W2C [Pbcn] by PET-OMAD-S (machine-learned potential) -> volume 12.3 Å3/atom
rocksalt CrC by PBE -> volume 8.4 Å3/atom
Ni6Ge2P [P-62m] by PET-MAD-S 1.6 (machine-learned potential) -> volume 11.5 Å3/atom
wurtzite CdTe [P63mc] by LDA -> volume 33.6 Å3/atom; vs experimental value: CdTe (F-43m): volume 34.01 Å³/atom (diffraction)
manganese tantalum oxide Mn$_2$Ta$_2$O$_7$ [Fd-3m], no spin by PBEsol+U -> volume 10.0 Å3/atom
hexagonal-diamond Ge [P6$_3$/mmc] by PBEsol -> volume 22.8 Å3/atom; vs experimental value: Ge (Fd-3m): volume 22.63 Å³/atom (298 K, diffraction)
lithium tantalum oxide LiTaO$_3$ [Cmcm] by PBE -> volume 14.4 Å3/atom; vs experimental value: LiTaO3 (R3c): volume 10.57 Å³/atom (293 K, diffraction)
CsCl-type SrCd by MACE-MPA-0 (machine-learned potential) -> volume 33.9 Å3/atom; vs experimental value: volume 32.07 Å³/atom (diffraction)
δ-MoN [P63mc], +1.5% biaxial strain in the (0001) plane by PBEsol -> volume 10.0 Å3/atom; vs experimental value: unstrained MoN (P63mc): volume 10.01 Å³/atom (diffraction)
PtCoGeSi [Pmc21], -1.5% uniaxial strain along [100] by SevenNet-l3i5 (machine-learned potential) -> volume 14.3 Å3/atom
Cd$_3$SSe$_2$ [Immm] by rev-vdW-DF2 -> volume 22.5 Å3/atom
zirconium platinum nickel germanide Zr$_4$Pt$_3$NiGe$_4$ [R3m] by SCAN -> volume 18.6 Å3/atom
BaInBi [P63/mmc] by PBEsol -> volume 36.2 Å3/atom
indium bromide InBr$_3$ [P2$_1$/c] by LDA -> volume 31.2 Å3/atom; vs experimental value: InBr3 (C2/m): volume 30.33 Å³/atom (diffraction)
Li2CuBi [Fm-3m], at 16 GPa by PBEsol -> volume 13.2 Å3/atom
Ge4STe3 [Pm], +3% biaxial strain in the (010) plane by LDA -> volume 25.3 Å3/atom
Pb$_4$Cd$_4$S$_7$Se [Cm], -1.2% uniaxial strain along [001] by PET-MAD-S 1.6 (machine-learned potential) -> volume 28.8 Å3/atom
B20 RuGe [P2$_1$3] by PET-OMat-S (machine-learned potential) -> volume 14.6 Å3/atom
Ni-Al compound Ni$_3$Al [Fm-3m] by LAK -> volume 11.5 Å3/atom
Fe-Co compound FeCo$_3$ [Cmmm], +2.25% uniaxial strain along [001] by MACE-MPA-0 (machine-learned potential) -> volume 11.3 Å3/atom
Ge2BiSbTeSe4 [Cm], -2.4% biaxial strain in the (100) plane by PBEsol -> volume 26.2 Å3/atom
B2 NiAl [Pm-3m], at 12 GPa by PBE -> volume 11.3 Å3/atom; vs experimental value: NiAl (Pm-3m) at ambient pressure: volume 11.96 Å³/atom (diffraction)
cubic double perovskite Ba$_2$YNbO$_6$, +1% biaxial strain in the (111) plane by rev-vdW-DF2 -> volume 15.6 Å3/atom; vs experimental value: unstrained Ba2YNbO6 (Fm-3m): volume 14.99 Å³/atom (diffraction)
TaSiAs [P4/nmm], +1% biaxial strain in the (001) plane by LDA -> volume 15.8 Å3/atom; vs experimental value: unstrained TaSiAs (P4/nmm): volume 16.03 Å³/atom (diffraction)